Computed values

crystal  symmetry  system  method  remark  result  expt.
body-centered tetragonal zinc(II) oxide  -  ε_biax = +1% in the (001) plane  PBEsol  -  hole eff. mass (directional harmonic avg.) 0.362 m_e; strain energy per atom 0.900 meV per atom; average in-plane stress (tensile positive) 1.338 GPa  unstrained ZnO (wurtzite, P63mc): hole mass 0.59 m_e (single value)
hcp Zn  P63/mmc  +1% uniaxial strain along [0001]  r²SCAN  doubtful  strain energy per atom 0.613 meV per atom  -
NiCoSi4  C2/m, No. 12  [001] axis strained uniaxially by +1.5%  revPBE  -  near-Fermi-level density of states (DOS, window half-width ≈ 0.4 eV) 0.199 states/eV per atom  -
InGa2N3  P-3m1, No. 164  -  PET-MAD-S 1.6 (machine-learned potential)  -  formation energy -0.1 eV/atom  -
SnSiS2Se2  -  sheet  PBEsol  doubtful  electron affinity 5.6 eV  -
CdLi2SiS4  I-4, No. 82  -  MACE-MPA-0 (machine-learned potential)  -  elastic stiffness c44 25.55 GPa  -
CdIn2O4 (cadmium indium oxide)  Fd-3m, No. 227  at the lattice parameters of ZnIn2O4  PBE  -  theoretical minimum vertical band gap 1.328 eV  -
LiSbSe2  I4_1/amd, No. 141  +1.5% biaxial (100) strain at constant perpendicular cell length  PET-OMat-S+D3(BJ) (machine-learned potential)  -  strain energy per atom 3.625 meV per atom; average in-plane stress (tensile positive) 1.641 GPa  -
ReTaS2Se2  P3m1, No. 156  -  SCAN  -  near-Fermi-level density of states (DOS, window half-width ≈ 0.2 eV) 0.707 states/eV per atom; highest spin moment of any atom 0.001 μ_B  -
Si3P4  P63/m  -  HSE06  doubtful: the step to a band edge, which was taken from another method's bands, may not hold here  theoretical energy band gap 0.5 eV  -
SnMgSiO5  Amm2, No. 38  -  r²SCAN  -  electron band mass 0.38 m_e  -
ZrHf3O8  P-4m2, No. 115  -  LDA  doubtful  hole eff. mass (directional harmonic avg.) 1.148 m_e  -
GeSiS2Se2  C2, No. 5  +1% axial strain along [001] at fixed cross-section  LDA  -  electron band mass 0.50 m_e  -
In2Ga2AlP5  C2  C2 order  MS2  -  electron band mass 0.22 m_e  -
Bi2FeAlO6  R3  +1% uniaxial strain along [0001]  PBE  -  highest spin moment of any atom 3.717 μ_B; strain energy per atom 0.391 meV per atom; stress along the uniaxial loading direction (positive for tension) 1.399 GPa  -
SnV6Ge  Pm-3, No. 200  +3% biaxial (001) strain at constant perpendicular cell length  PBE  -  near-Fermi-level density of states (DOS, window half-width ≈ 0.2 eV) 1.412 states/eV per atom; strain energy per atom 27.46 meV per atom; average in-plane stress (tensile positive) 9.959 GPa  -
AuO2 (gold dioxide)  Fd-3m, No. 227  -  PBE  -  calculated density 7.406 g/cm³  -
rock-salt gadolinium mononitride  -  ε_biax = +0.5% in the (110) plane  PET-OMat-S (machine-learned potential)  -  volume per atom 16 A^3/atom  unstrained GdN (Fm-3m): volume 15.62 Å³/atom (diffraction)
In2S3 (indium sulphide)  R-3m, No. 166  +1.5% biaxial (0001) strain at constant perpendicular cell length  LDA  without LO-TO splitting  ω_max(Γ) 283 1/cm  unstrained In2S3 (tetragonal defect spinel, I41/amd): highest zone-centre phonon 367 cm⁻¹ (Raman scattering)
InCsI4  Cmmm, No. 65  -  PBEsol  -  electron band mass 0.35 m_e  -
CdPbBr4  P2/m, No. 10  -  rev-vdW-DF2  -  formation energy -1.1 eV/atom  -
MgZnO2  R-3m  +3% uniaxial strain along [11-20], other dimensions held  PBEsol  without LO-TO splitting  ω_max(Γ) 592 1/cm  -
Ge2SbAsS5  P3m1  -  HSE06@PBE  -  theoretical energy band gap 0.7 eV  -
SnSi5C6  P3m1, No. 156  -  PBEsol  -  unit-cell parameter a 3.158 Å; c-axis length 15.57 Å; calculated density 4.088 g/cm³; mean nearest-neighbor separation 1.896 Å; distance from carbon to the closest atom in its first coordination shell 1.841 Å; first-shell C bond distance (max.) 2.048 Å  -
Nb4SiCN2  C2/m, No. 12  -  PBEsol  doubtful: it includes the strain energy of another functional's geometry  formation energy -0.8 eV/atom  -
SnSi4  C2  on the lattice of GeSi4  HSE06@PBE  -  theoretical energy band gap 0.9 eV  -
CSi11  P3m1, No. 156  -  PBE  -  volume per atom 19 A^3/atom  -
Co4GeSi3  R3, No. 146  [11-20] axis strained uniaxially by +2%  MACE-MPA-0+D3(BJ) (machine-learned potential)  -  volume per atom 11 A^3/atom  -
TlCu3HfSe4  P-43m  -  revPBE  doubtful  electron band mass 0.50 m_e  -
GeBi2I2  R-3m, No. 166  ε_biax = +1.2% in the (0001) plane  PBE+D3(BJ)  doubtful  near-Fermi-level density of states (DOS, window half-width ≈ 0.2 eV) 0.038 states/eV per atom  -
Sn2GeSi  C2/m, No. 12  +4.5% biaxial (100) strain at constant perpendicular cell length  PET-MAD-S 1.6 (machine-learned potential)  -  strain energy per atom 42.82 meV per atom; average in-plane stress (tensile positive) 4.973 GPa  -
InSc4N5  R-3m, No. 166  ε_biax = -0.8% in the (0001) plane  MACE-MPA-0 (machine-learned potential)  -  volume per atom 12 A^3/atom  -